DFT results

SrCuSi2O6 (space group P4/m) was studied in DFT-r2SCAN, where its mean atomic volume equals 13.8 Å³ per atom.
Within DFT-r2SCAN, cubic NaMgPdH6 (space group F-43m) is found to have a mean atomic volume of 8.7 Å³ per atom.
Within r2SCAN+rVV10, K2SnBr6 (space group P21/c) is found to have a mean atomic volume of 32.0 Å³ per atom.
monoclinic Mg4SiTe6 (space group Cc) was studied in r2SCANh, where its mean atomic volume equals 32.3 Å³ per atom.
orthorhombic Fe3(PO4)2 (space group Pbca) was studied in r2SCAN+U, where its mean atomic volume equals 12.8 Å³ per atom. Experiment gives Fe3(PO4)2 (P21/c) a volume of 11.57 Å³/atom (diffraction).
hexagonal NaTaS2 (space group P-6m2) was studied in DFT-r2SCAN, where its mean atomic volume equals 17.7 Å³ per atom.
triclinic NaHg2TiF6 (space group P-1) was studied in r2SCAN+U, where its mean atomic volume equals 17.6 Å³ per atom.
tetragonal Mg4NiSiH4 (space group P-42m) was studied in DFT-r2SCAN, where its mean atomic volume equals 13.2 Å³ per atom.